DFT results

compound & space group & functional & remark & computed band gap [eV] & measured \\
\hline
SmNiSb & F-43m & HSE & 4f levels left out & 0.51 & - \\
Cd3(TeO3)2Cl2 & C2/m & HSE & - & 3.99 & - \\
1T-TiS2 & P-3m1 & GW (G₀W₀@HSE06) & - & 0.77 & optical gap = 0.7 eV (C6 (CdI2 type), 298 K, near-stoichiometric, slightly Ti-rich) \\
ordered Ba0.8Ca0.2TiO3 & P4/mmm & HSE & - & 3.20 & - \\
Ag2CdSiS4 & I-42m & GW (G₀W₀@r2SCAN) & - & 2.23 & Ag2CdSiS4 (Pmn21): band gap = 2.56 eV (powder, diffuse reflectance) \\
K5CoO2S & P4/mmm & r2SCAN+rVV10 & - & 0.81 & - \\
CaBe2P2 & P-3m1 & GW (G₀W₀@r2SCAN) & - & 1.72 & - \\
C8H7N3S2 & P212121 & HSE & - & 2.87 & - \\
Ba2Cu2PuS5 & C2/m & HSE & - & 0.77 & - \\
Sr2SnO2Se2 & C2/m & HSE & - & 2.73 & - \\
Cs3IrH6 & Fm-3m & HSE & - & 4.17 & - \\
NiPd7Pt4 & P-3m1 & HSE & - & 0.00 & - \\
Pt9CuGa2 & P4/mmm & r²SCAN & - & 0.00 & - \\
ordered Cu2Cd0.5Zn0.5SnS4 & P-42m & HSE & - & 1.14 & - \\
Rh2VTe6 & C2/m & r2SCAN+rVV10 & - & 0.00 & - \\
La3Cr2N6 & I4/mmm & HSE & - & 0.00 & - \\
RbPbPaO5 & C2/c & HSE & - & 2.93 & - \\
ZnFe2F6 & P21/c & HSE & - & 3.29 & - \\
Zn2TiO4 & P4322 & GW (G₀W₀@r2SCAN) & - & 4.57 & Zn2TiO4 (cubic inverse spinel, Fd-3m): optical gap = 3.44 eV (direct Tauc plot, phase assigned within multiphase powder, diffuse reflectance Tauc plot) \\
Ba2CaSnS4 & P2/m & r2SCAN+rVV10 & - & 1.62 & - \\
KBaUO4 & I4mm & HSE & - & 3.67 & - \\
CuInHfS3 & P21/m & HSE & - & 1.34 & - \\
K2Pt & Fm-3m & HSE & - & 2.24 & - \\
PbPa2Se6 & P-31m & HSE & - & 1.41 & - \\